DFT results

## Gd4CoPb8 (Pmm2)
PBE+U results
volume per atom: 28 Å^3/atom

## L12 Ag$_{3}$Au (Pm$\bar{3}$m)
MACE-MPA-0 (machine-learned potential) results
volume per atom: 18 Å^3/atom

## tetragonal ScCrGa$_{2}$ (P4/mmm)
DFT-LDA results
remark: not the ground state
volume per atom: 15 Å^3/atom

## rhombohedral ordered Si$_{0.5}$Ge$_{0.5}$ (R3m), +1% (0001) biaxial strain
r2SCAN meta-GGA results
volume per atom: 22 Å^3/atom

## trigonal ordered In$_{0.75}$Ga$_{0.25}$As (P3m1)
DFT (PBEsol) results
volume per atom: 27 Å^3/atom

## anatase TiO$_{2}$, at 8 gigapascals
GFN1-xTB (tight binding) results
volume per atom: 10 Å^3/atom
observed: TiO2 (I41/amd) at ambient pressure: volume 11.35 Å³/atom (298 K, diffraction)

## InNbC2 (P63mc)
PET-OMAD-S (machine-learned potential) results
volume per atom: 15 Å^3/atom

## B2 PdMn (Pm$\bar{3}$m)
DFT (PBE) results
remark: not the ground state
volume per atom: 15 Å^3/atom
observed: volume 15.63 Å³/atom (diffraction)

## WReS2Se2 (P3m1)
PBE+D3(BJ) results
volume per atom: 18 Å^3/atom

## monoclinic ordered Hf$_{0.5}$Ti$_{0.5}$NbO$_{4}$ (Pm), at 2 gigapascals
PET-MAD-S 1.6 (machine-learned potential) results
volume per atom: 12 Å^3/atom

## rhombohedral In$_{2}$O$_{3}$
SevenNet-l3i5+D3(BJ) (machine-learned potential) results
volume per atom: 13 Å^3/atom
observed: volume 12.61 Å³/atom (diffraction)

## YLuAl4C4 (P4/m)
PET-MAD-S 1.6 (machine-learned potential) results
volume per atom: 15 Å^3/atom

## tetragonal TaVS$_{5}$ (I4mm), at 4 gigapascals
PET-MAD-S 1.6 (machine-learned potential) results
volume per atom: 29 Å^3/atom

## Mn (Im-3m)
DFT (PBEsol) results
volume per atom: 10 Å^3/atom
observed: Mn (I-43m): volume 12.20 Å³/atom (diffraction)

## orthorhombic MoIn$_{2}$B$_{2}$ (Imm2)
DFT (PBEsol) results
volume per atom: 15 Å^3/atom

## AgCuAs₂S₂ (Pmn2₁, No. 31), -1.5% strain applied along the [100] axis
PET-OMAD-S (machine-learned potential) results
volume per atom: 21 Å^3/atom

## monoclinic ordered Sn$_{0.5}$Si$_{0.5}$O$_{2}$ (P2$_{1}$)
r2SCAN meta-GGA results
volume per atom: 17 Å^3/atom

## trigonal HfSi$_{4}$C$_{5}$ (P3m1)
GFN1-xTB (tight binding) results
volume per atom: 12 Å^3/atom

## rhombohedral Ti$_{3}$Hf$_{2}$C$_{2}$N$_{3}$ (R3m)
PET-OMat-S (machine-learned potential) results
volume per atom: 11 Å^3/atom

## trigonal CoPdNi (P3m1), +3% (11$\bar{2}$0) biaxial strain
EAM (force field) results
volume per atom: 13 Å^3/atom

## monoclinic ZrSiO$_{4}$ (P2$_{1}$)
DFT (PBE) results
volume per atom: 18 Å^3/atom
observed: ZrSiO4 (I41/amd): volume 10.90 Å³/atom (diffraction)

## Zr4AlN3 (P63/mmc)
DFT (PBE) results
volume per atom: 14 Å^3/atom

## orthorhombic ordered In$_{0.8}$Ga$_{0.2}$As (Imm2)
r2SCAN meta-GGA results
volume per atom: 27 Å^3/atom

## orthorhombic Mo$_{4}$IrPt$_{3}$ (Pmm2), -0.75% (001) biaxial strain
DFT-LDA results
volume per atom: 14 Å^3/atom

## AuCu3-type ThSn$_{3}$ (Pm$\bar{3}$m), -2% (001) biaxial strain
r2SCAN meta-GGA results
volume per atom: 26 Å^3/atom
observed: unstrained ThSn3 (Pm-3m): volume 26.31 Å³/atom (diffraction)

## rhombohedral Li$_{7}$BiO$_{6}$ (R3)
MACE-MPA-0 (machine-learned potential) results
volume per atom: 10 Å^3/atom

## double perovskite K$_{2}$AgSbCl$_{6}$
PET-OMat-S (machine-learned potential) results
volume per atom: 31 Å^3/atom

## hcp Pd (P6$_{3}$/mmc), -1% (10$\bar{1}$0) biaxial strain
PET-OMAD-S (machine-learned potential) results
volume per atom: 15 Å^3/atom
observed: unstrained Pd (Fm-3m): volume 14.75 Å³/atom (diffraction)

## Sn4GeSeTe4 (R3m), +2.4% biaxial strain in the (0001) plane
DFT (PBEsol) results
volume per atom: 30 Å^3/atom

## monoclinic GeSi$_{2}$O$_{6}$ (C2), +1.2% uniaxial strain parallel to [001]
DFT (PBEsol) results
volume per atom: 13 Å^3/atom

## monoclinic Ge$_{2}$Sb$_{2}$SeTe$_{4}$ (Cm)
DFT (PBEsol) results
volume per atom: 29 Å^3/atom

## IrCu6Al (R-3m), -2% biaxial strain in the (0001) plane
DFT-LDA results
volume per atom: 11 Å^3/atom